Calculated properties

Formula	Symmetry	Case	Functional	Remark	Result	lab value
PtTe2	P-3m1	-	DFT (PBEsol)	-	lattice constant a 4.042 Å; lattice constant c 5.148 Å; density 10.27 g/cm³; mean distance to the nearest neighbour 2.695 Å; mean distance from Pt to its 6 nearest neighbours 2.695 Å	a = 4.01, c = 5.201 Å (CdI2 type), density = 9.8 g/cm³ (CdI2 type, single crystal, slightly Pt-deficient, trace S, hydrostatic weighing)
MgTi5	P-6m2	-	MS-PBEl	-	volume 18.2 Å³ per atom	-
YAgSeS	P3m1	periodic 3/3 multilayer	r2SCAN meta-GGA	-	volume 24.8 Å³ per atom	-
AgZr2Au3	P4/mmm	-	HSE06 hybrid DFT	-	volume 19.1 Å³ per atom	-
RhCuAl₄	P3m1	-	PET-OMAD-S (machine-learned potential)	-	elastic constant C44 20.48 GPa; Poisson's ratio (Hill average) 0.359; longitudinal speed of sound in a polycrystal 5.240 km/s; transverse speed of sound in a polycrystal 2.458 km/s; elastic Debye temperature 337.0 K	-
MgYAlSi₂	P3m1	-	HSE06 hybrid DFT	-	formation energy -0.44 eV per atom	-
BeZn₄S₄Se	Imm2	-	DFT (PBEsol)	-	static dielectric constant 9.1	-
VAu₃	P4/mmm	-	DFT (PBEsol)	not the ground state; doubtful	elastic Debye temperature 220.2 K	-
BaPb₂V₆O₁₈	C2	under +1.5% shear between [001] and [010]	HSE06 hybrid DFT	-	mean distance to the nearest neighbour 1.768 Å; shortest distance from O to its first shell of neighbours 1.619 Å; longest distance from O to its first shell of neighbours 1.809 Å	-
CdHg₄Se₃Te₂	Imm2	ε_biax = +1.6% in the (001) plane	r2SCAN meta-GGA	-	lattice constant a 4.575 Å; lattice constant b 4.575 Å; lattice constant c 30.58 Å; density 7.300 g/cm³; mean distance to the nearest neighbour 2.726 Å; shortest distance from Cd to its first shell of neighbours 2.689 Å	-
BaO3	Aea2	at 10 GPa	r2SCAN meta-GGA	-	lowest optical phonon at the zone centre (negative if imaginary) -69.84 cm⁻¹; mean electronic relative permittivity 3.217; long-wavelength refractive index (mean over directions) 1.794	-
Cd₄SnTe₅	R3̄m	-	MACE-MPA-0 (machine-learned potential)	-	volume 29.6 Å³ per atom	-
MgLu3N	Pm-3m	-	r2SCAN meta-GGA	-	Poisson's ratio (Hill average) 0.239; longitudinal speed of sound in a polycrystal 4.274 km/s; transverse speed of sound in a polycrystal 2.502 km/s; elastic Debye temperature 298.2 K	-
K₂Li₂SSe	P4mm	-	DFT (PBEsol)	without LO-TO splitting	highest zone-center phonon 392 cm⁻¹	-
ZrSn₂	Fddd	-	DFT (PBEsol)	-	density of states within about 0.2 eV of the Fermi level 0.356 states/eV per atom; Drude plasma energy (mean over directions) 4.574 eV; resistivity times mean free path, ρλ (mean over directions) 17.75 10⁻¹⁶ Ω m²	-
Zr₂Co₂BiSb	P4̄m2	periodic 2/2 multilayer	r2SCAN meta-GGA	-	volume 19.1 Å³ per atom	-
Ti₂AlN	C2/m	-	r2SCAN meta-GGA	-	density of states within about 0.4 eV of the Fermi level 0.480 states/eV per atom; highest zone-centre vibration of the computed cell 621.2 cm⁻¹	-
NbRh	P2/m	-	HSE06 hybrid DFT	-	density of states within about 0.2 eV of the Fermi level 0.769 states/eV per atom	-
GeSi₂	I4₁/amd	ε_[100] = +2%, uniaxial	DFT (PBEsol)	without LO-TO splitting	highest zone-center phonon 481 cm⁻¹	-
Rh₂In₃	P3̄m1	ε_[0001] = -2.4%, uniaxial	DFT-LDA	-	density of states within about 0.2 eV of the Fermi level 0.639 states/eV per atom; energy relative to the unstrained cell 7.867 meV/atom; uniaxial stress, positive in tension -5.884 GPa	-
Sn₂Te	P6₃/mmc	cell parameters taken from Pt₂Te	r2SCAN meta-GGA	-	mean distance to the nearest neighbour 2.640 Å; mean distance from the Sn site to its 7 nearest neighbours 2.743 Å	-
TiTaW6	Amm2	-	SG4	-	volume 15.9 Å³ per atom	-
LiSO₃F	C2/m	ε_biax = +1.5% in the (001) plane	CHGNet 0.3.0+D3(BJ) (machine-learned potential)	-	volume 12.5 Å³ per atom	unstrained LiSO3F (C2/m): volume = 13.50 Å³/atom (diffraction)
ZrPd₂Au	I4/mmm	-	PET-OMat-S (machine-learned potential)	-	elastic constant C44 81.29 GPa; Poisson's ratio (Hill average) 0.323; longitudinal speed of sound in a polycrystal 4.497 km/s; transverse speed of sound in a polycrystal 2.299 km/s; elastic Debye temperature 298.1 K	-
MgAg2SnSe4	P-42m	-	PET-MAD-S 1.6 (machine-learned potential)	-	lowest optical phonon at the zone centre (negative if imaginary) 32.97 cm⁻¹	-
Bi₃SbSSeTe₄	Cm	-	mTASK	-	hole mass (harmonic mean over directions) 0.365 m_e	-
TaCoSi	F4̄3m	-	DFT (PBEsol)	-	lowest optical phonon at the zone centre (negative if imaginary) 271.7 cm⁻¹; mean lattice thermal conductivity at 300 K 34.54 W/(m K); mean lattice thermal conductivity at 300 K with a single isotope of each element 34.66 W/(m K)	-
WRuAg₂	Ama2	-	HSE03+SOC	-	density of states within about 0.2 eV of the Fermi level 0.389 states/eV per atom	-
Ca₂PtSn	P4/mmm	-	rev-vdW-DF2	doubtful	density of states within about 0.2 eV of the Fermi level 0.337 states/eV per atom; mean Fermi velocity 8.341 10⁵ m/s	-
BaSnSb₂O₈	P3̄m1	-	DFT (PBEsol)	doubtful	hole mass (harmonic mean over directions) 2.036 m_e	-
Pb₂In₂STe₄	P3̄m1	-	r2SCAN+rVV10	-	density 7.072 g/cm³; mean distance to the nearest neighbour 2.974 Å; lattice constant a 4.297 Å; lattice constant c 17.42 Å; mean distance from the Pb site to its 6 nearest neighbours 3.094 Å	-
MgHg3S2Se2	Fmm2	-	HSE06 hybrid DFT	-	calculated band gap 1.00 eV	-